DFT results

Task: estimate the GGA-PBE result for EuZn2Ge2 (I4/mmm, No. 139) (on the lattice of EuNi2Ge2).
Answer: largest local magnetic moment (spin contribution) 6.538 μB

Q: What does r²SCAN give for BaGe2V2O8 (P-3m1, No. 164)?
A: The largest local magnetic moment (spin contribution) is 1.810 μB.

Q: What does HSE give for manganese(II) telluride (P63/mmc, No. 194) (at 2 GPa)?
A: The largest local magnetic moment (spin contribution) is 4.224 μB.
When MnTe (P63/mmc) is measured, the ordered moment is 4.62 μB (for Mn, at 2 K, by neutron diffraction, on a single crystal).

Task: estimate the r²SCAN result for LiTlMn4O10 (Pm, No. 6).
Answer: largest local magnetic moment (spin contribution) 3.620 μB

Task: estimate the r²SCAN result for a sheet of CrGeTe3 (-2.4% biaxial strain in its plane).
Answer: largest local magnetic moment (spin contribution) 2.939 μB

Task: estimate the PBE+U result for NaMnPbO4 (Cmcm, No. 63).
Answer: largest local magnetic moment (spin contribution) 2.010 μB

Task: estimate the AM05 result for a freestanding sheet of VSeTe (-0.5% biaxial strain in its plane).
Answer: largest local magnetic moment (spin contribution) 1.192 μB

Q: What does r²SCAN give for RbNiMn3O8 (C2/m, No. 12)?
A: The largest local magnetic moment (spin contribution) is 2.990 μB.

Q: What does GGA-PBE give for Lu2MnS4 thiospinel?
A: The largest local magnetic moment (spin contribution) is 4.667 μB.

Task: estimate the GGA-PBEsol result for LiMn4O8 (R-3m) (+2% uniaxial strain along [0001], other dimensions held).
Answer: largest local magnetic moment (spin contribution) 2.314 μB, total energy per atom referenced to zero strain 0.694 meV/atom and tension-positive uniaxial stress 0.682 GPa

Q: What does GGA-PBEsol give for CdMnSe2 (R3m) (remark: not the ground state)?
A: The largest local magnetic moment (spin contribution) is 4.284 μB, the isotropic shear modulus μ (Hill approximation) is 12.33 GPa, the E_VRH is 34.44 GPa, the elastic stiffness constant C11 is 78.19 GPa, the elastic stiffness constant C12 is 49.08 GPa and the elastic stiffness constant C13 is 42.21 GPa.

Task: estimate the PBE+U result for SnBiVO5 (P-1, No. 2).
Answer: largest local magnetic moment (spin contribution) 0.000 μB

Task: estimate the HSE result for HfVO4 (P21, No. 4) (spins ferromagnetic).
Answer: largest local magnetic moment (spin contribution) 1.023 μB

Q: What does PBE+U give for IrNiO4 (Cmmm)?
A: The largest local magnetic moment (spin contribution) is 1.710 μB.

Task: estimate the r²SCAN result for Te2V2O9 (Fdd2, No. 43).
Answer: largest local magnetic moment (spin contribution) 0.000 μB

Task: estimate the PBE+U result for Cr4B6O15 (P1, No. 1).
Answer: largest local magnetic moment (spin contribution) 2.920 μB

Q: What does PBEsol+U give for La2TiNiO6 (Fm-3m, No. 225)?
A: The largest local magnetic moment (spin contribution) is 1.782 μB.
Experimentally, La2TiNiO6 (P21/c) has an ordered moment of 2.05 μB (for Ni, 1.5 K, neutron powder diffraction).

Q: What does r²SCAN+rVV10 give for europium(II) telluride (Fm-3m, No. 225)?
A: The largest local magnetic moment (spin contribution) is 6.559 μB, the Poisson's ratio (Hill) is 0.237, the polycrystalline P-wave velocity is 3.254 km/s, the isotropic aggregate VS is 1.910 km/s and the Debye temperature from elastic constants is 194.3 K.
Experimentally, it has an ordered moment of 6.94 μB (NaCl type, for Eu, extrapolated to 0 K) and a Debye temperature of 140 K (calorimetric, specific heat).

Q: What does PBE+U give for CdNiF4 (I4/mcm, No. 140)?
A: The largest local magnetic moment (spin contribution) is 1.840 μB.

Q: What does PBE+U give for Mn3Ni4AgO12 (R-3, No. 148)?
A: The largest local magnetic moment (spin contribution) is 3.500 μB.

Task: estimate the PBE+U result for Cu3Mn2SbO6 (C2/m, No. 12).
Answer: largest local magnetic moment (spin contribution) 4.610 μB

Q: What does HSE give for SrPbNd4O8 (Amm2, No. 38) (+3% biaxial strain in the (010) plane)?
A: The largest local magnetic moment (spin contribution) is 2.897 μB.

Task: estimate the GGA-PBE result for VS (R-3m).
Answer: largest local magnetic moment (spin contribution) 2.337 μB

Q: What does PBE+U give for VIr2O6 (P42/mnm, No. 136)?
A: The largest local magnetic moment (spin contribution) is 1.300 μB.

Task: estimate the GGA-PBE result for Na3FeP2 (Ibam).
Answer: largest local magnetic moment (spin contribution) 2.640 μB

Task: estimate the HSE result for CrS2 (P-3m1).
Answer: largest local magnetic moment (spin contribution) 2.890 μB

Task: estimate the rSCAN result for AgAuReCl6 (R3).
Answer: largest local magnetic moment (spin contribution) 2.219 μB

Task: estimate the GGA-PBE result for ZrCrSi2 (Immm).
Answer: largest local magnetic moment (spin contribution) 0.000 μB

Q: What does PBE0 give for orthorhombic lanthanum chromium oxide (on the lattice of YCrO3)?
A: The largest local magnetic moment (spin contribution) is 2.358 μB.
Experiment gives unstrained LaCrO3 (Pnma) an ordered moment of 2.49 μB (powder, for Cr, neutron diffraction).

Q: What does PBE+U give for hollandite-type manganese(IV) oxide (spins alternating (001) planes)?
A: The largest local magnetic moment (spin contribution) is 2.927 μB.
Experiment gives MnO2 (P42/mnm) an ordered moment of 2.34 μB (for Mn).

Task: estimate the r²SCAN result for ordered Ru2Ge0.5Si0.5 (P-6m2, No. 187) (at 6 GPa) (remark: doubtful).
Answer: largest local magnetic moment (spin contribution) 1.015 μB

Task: estimate the r²SCAN result for KNaFeF4 (I4mm, No. 107).
Answer: largest local magnetic moment (spin contribution) 3.344 μB